Task: estimate the GGA-PBEsol result for Au3In5Sn3Sb (Amm2) (+0.75% biaxial strain in the (001) plane).
Answer: average volume per atom 25.7 Å3/atom

Task: estimate the PET-OMat-S (machine-learned potential) result for rhombohedral bismuth ferrite (BiFeO$_3$) (#160) (pressure: 12 GPa).
Answer: average volume per atom 12.1 Å3/atom
Experimentally, BiFeO3 (R3c) at ambient pressure has a volume of 12.40 Å³/atom (10 K, diffraction).

Q: What does MACE-MPA-0 (machine-learned potential) give for CoFe (P-3m1) (-1.5% biaxial strain in the (10-10) plane)?
A: The average volume per atom is 11.6 Å3/atom.
Experimentally, unstrained CoFe (Pm-3m) has a volume of 11.66 Å³/atom (diffraction).

Q: What does WC give for tetragonal Sc$_2$O$_2$Se (#139) (pressure: 9 GPa)?
A: The average volume per atom is 13.4 Å3/atom.

Task: estimate the PET-MAD-S 1.6+D3(BJ) (machine-learned potential) result for rhombohedral Zn$_2$PI (#160).
Answer: average volume per atom 25.0 Å3/atom

Task: estimate the GGA-PBEsol result for Cu2ZnSnS4 (Pmn21).
Answer: average volume per atom 19.5 Å3/atom
Measurements on Cu2ZnSnS4 (I-4) find a volume of 20.02 Å³/atom (293 K, diffraction).

Q: What does GGA-PBE give for trigonal NbVN$_2$ (#156)?
A: The average volume per atom is 12.0 Å3/atom.

Q: What does GGA-PBE give for tetragonal TiMoC (#119) ((001) biaxial strain, ε = +1%)?
A: The average volume per atom is 13.1 Å3/atom.

Q: What does SevenNet-0 (machine-learned potential) give for orthorhombic BaAl$_2$SnO$_6$ (#44)?
A: The average volume per atom is 11.5 Å3/atom.

Task: estimate the GGA-PBE result for orthorhombic LiInSnO$_4$ (#26).
Answer: average volume per atom 12.5 Å3/atom

Q: What does DFT-LDA give for rhombohedral antimony trisulfide (Sb$_2$S$_3$) (#166)?
A: The average volume per atom is 23.0 Å3/atom.
Measurements on Sb2S3 (Pnma) find a volume of 24.22 Å³/atom (128 K, diffraction).

Task: estimate the GGA-PBEsol result for monoclinic Bi$_7$Br$_3$ (#12) (pressure: 3 GPa).
Answer: average volume per atom 29.5 Å3/atom

Q: What does GGA-PBEsol give for rhombohedral alumina (Al$_2$O$_3$) (#160) (-2.4% [0001] uniaxial strain)?
A: The average volume per atom is 8.9 Å3/atom.
Measurements on unstrained Al2O3 (R-3c) find a volume of 8.49 Å³/atom (diffraction).

Q: What does DFT-LDA give for trigonal HgCd$_5$Se$_2$Te$_4$ (#156)?
A: The average volume per atom is 31.6 Å3/atom.

Task: estimate the GGA-PBE result for monoclinic LaScSi$_2$O$_7$ (#5).
Answer: average volume per atom 13.1 Å3/atom

Task: estimate the PET-MAD-S 1.6 (machine-learned potential) result for monoclinic K$_2$Hg$_3$Ge$_2$S$_8$ (#5).
Answer: average volume per atom 26.5 Å3/atom
Measurements on it find a volume of 25.76 Å³/atom (293 K, diffraction).

Task: estimate the DFT-LDA result for orthorhombic NiCdO$_4$ (#74) (pressure: 6 GPa).
Answer: average volume per atom 12.2 Å3/atom

Q: What does GGA-PBE give for orthorhombic perovskite rubidium niobate?
A: The average volume per atom is 14.6 Å3/atom.
In the lab, it shows a volume of 13.63 Å³/atom (300 K, diffraction).

Q: What does optB88-vdW give for orthorhombic Cu$_6$SbAsSe$_8$ (#38)?
A: The average volume per atom is 23.5 Å3/atom.

Q: What does r²SCAN+rVV10 give for cubic yttrium zirconate (Y$_2$Zr$_2$O$_7$) (#227) ((001) biaxial strain, ε = -0.8%)?
A: The average volume per atom is 12.9 Å3/atom.

Task: estimate the GGA-PBE result for tetragonal gallium phosphate (GaPO$_4$) (#82).
Answer: average volume per atom 15.5 Å3/atom
Experimentally, GaPO4 (P3121) has a volume of 12.60 Å³/atom (173 K, diffraction).

Q: What does rigid-ion Morse (force field) give for orthorhombic BaCaTi$_2$O$_6$ (#44) (-2% [100] uniaxial strain) (remark: doubtful)?
A: The average volume per atom is 12.0 Å3/atom.

Task: estimate the GGA-PBEsol result for Y2InGaN4 (R3m).
Answer: average volume per atom 12.6 Å3/atom

Q: What does PET-OMat-S (machine-learned potential) give for half-Heusler TaFeSb (F-43m) (-0.5% biaxial strain in the (001) plane)?
A: The average volume per atom is 17.5 Å3/atom.